First-principles data

formula  symmetry  case  functional  volume per atom [Å3/atom]  experimental value
Ge$_2$Fe$_2$O$_5$  P$\bar{3}$m1  -  rev-vdW-DF2  12.1  -
SrH$_2$ (strontium hydride)  Fm$\bar{3}$m  -  PBE+U  16.8  SrH2 (Pnma): volume = 14.93 Å³/atom (293 K, diffraction)
PbNiCo$_2$O$_4$  P2/m  -  PBEsol  10.8  -
Rb3CoNi2F9  P63/mmc  -  PBE+U  14.9  -
hexagonal gallium nitride  -  -2% biaxial strain parallel to (0001)  GFN1-xTB (tight binding)  12.6  unstrained GaN (P63mc): volume = 11.52 Å³/atom (diffraction)
Mn$_2$SeO$_4$  Fddd  -  PBE+U  13.3  -
ordered Sn$_{0.5}$Si$_{0.5}$O$_2$  Pmmm  at p = 20 GPa  r2SCAN  9.4  -
InAl3N3As  P3m1  -  PET-MAD-S 1.6 (machine-learned potential)  14.2  -
CaCO$_3$ (calcium carbonate)  Ama2  at p = 10 GPa  LDA  9.9  CaCO3 (Ama2) at ambient pressure: volume = 12.22 Å³/atom (diffraction)
NbO$_2$ (niobium dioxide)  I4$_1$/a  -0.75% biaxial strain parallel to (001)  MACE-MPA-0 (machine-learned potential)  12.1  -
InGaO$_3$  R32  -1% biaxial strain parallel to (0001)  PET-MAD-S 1.6 (machine-learned potential)  11.0  unstrained InGaO3 (P63/mmc): volume = 11.42 Å³/atom (diffraction)
Ag$_5$Ge$_2$  R$\bar{3}$m  +0.5% biaxial strain parallel to (10$\bar{1}$0)  PBEsol  17.9  -